DFT results

## Ir3Ga2Al (P4/mmm), biaxially strained by +1.5% in the (001) plane
r2SCAN meta-GGA results
a: 3.059 Å
length of lattice vector c: 8.918 Å
crystal density: 14.78 g/cc
avg. NN distance rNN: 2.622 Å
shortest Ir nearest-neighbour distance: 2.616 Å
distance from Ir to its farthest first-shell neighbor: 2.630 Å

## BePbZnCdS4 (I-4)
HSE06 hybrid DFT results
remark: doubtful: the cell and its end members may not have kept one structure
energy relative to the composition-weighted average of BePbZn2S4 and BePbCd2S4 in their I-42m forms: -5.626 meV per atom

## Ti3Mo2Zn (Cmmm)
DFT-LDA results
remark: doubtful: it includes the strain energy of another functional's geometry
ΔHf: -0.2 eV/atom

## orthorhombic YInO3, at 6 GPa
DFT (PBEsol) results
calculated bandgap energy: 3.0 eV
expt.: YInO3 (P63cm) at ambient pressure: band gap = 3.8 eV (powder, diffuse reflectance edge)

## TaPtCu4 (F-43m)
TM results
ΔHf: -0.2 eV/atom

## Rb2KAu3Sb2 (R-3m), at 2 GPa
DFT (PBEsol) results
remark: without LO-TO splitting
highest Γ-point phonon frequency: 197 cm⁻¹

## Al4NPSb2 (Pm), at the lattice parameters of Al4NPAs2
DFT-LDA results
N(E) within ~0.2 eV of EF: 0.123 states/eV per atom

## 1T-PdSe2, +2% [0001] uniaxial strain
DFT (PBEsol) results
N(E) within ~0.2 eV of EF: 0.416 states/eV per atom
⟨vF⟩: 5.789 10⁵ m/s
energy relative to the unstrained structure: 1.358 meV per atom
uniaxial tensile stress (negative in compression): 1.149 GPa

## Ti4Ni3 (P6/mmm)
BLYP results
remark: doubtful: it includes the strain energy of another functional's geometry
ΔHf: -0.3 eV/atom

## TaFePtPd (I-4m2), biaxially strained by -1% in the (001) plane
PBEsol+DMFT results
maximum dynamically screened moment of a d shell in the paramagnetic state: 1.922 μB
max. d-shell μ_inst: 2.360 μB
quasiparticle mass renormalization: 3.655

## AgCd2InS4 (I-42m), biaxially strained by -1.5% in the (001) plane
HSE06 hybrid DFT results
V/N: 25 A^3/atom

## Cs2SeI4 (I4/mmm), biaxially strained by +3% in the (001) plane
DFT-LDA results
energy relative to the unstrained structure: 3.671 meV per atom
average of the two in-plane principal stresses (tension taken as positive): 0.422 GPa

## SrPt3Ga4 (P4/mmm)
DFT-LDA results
ΔHf: -0.7 eV/atom

## CsScSeTe (R3m)
r2SCAN meta-GGA results
remark: without LO-TO splitting
highest Γ-point phonon frequency: 255 cm⁻¹

## SrAg3Si2 (P6/mmm)
DFT (PBEsol) results
ΔHf: -0.1 eV/atom

## Sc4GaAs5 (Imm2)
r2SCAN meta-GGA results
ΔHf: -0.9 eV/atom

## CaYPd4In2 (P-6m2)
SCAN results
remark: doubtful: it includes the strain energy of another functional's geometry
ΔHf: -0.8 eV/atom

## Nb5Hf (C2/m), -0.5% [100] uniaxial strain
r2SCAN+SOC results
N(E) within ~0.2 eV of EF: 1.419 states/eV per atom

## SrIrNi (Imma)
PBEsol+DMFT results
maximum dynamically screened moment of a d shell in the paramagnetic state: 0.175 μB
max. d-shell μ_inst: 0.982 μB
quasiparticle mass renormalization: 1.443

## Ag3Sc2InSe6 (C2/m)
RS-DDH results
calculated bandgap energy: 1.9 eV

## Hf2Ir (P4/mmm)
DFT (PBEsol) results
ΔHf: -0.6 eV/atom

## ScRhNiLi (F-43m), at the lattice parameters of ScRhNiZn
DFT (PBEsol) results
remark: without LO-TO splitting
highest Γ-point phonon frequency: 415 cm⁻¹

## BiAsSe (C2/m)
rVV10 results
remark: without LO-TO splitting
highest Γ-point phonon frequency: 203 cm⁻¹

## ordered BaGa0.5Al0.5 (R3m), biaxially strained by +4.5% in the (0001) plane
r2SCAN meta-GGA results
calculated bandgap energy: 0.0 eV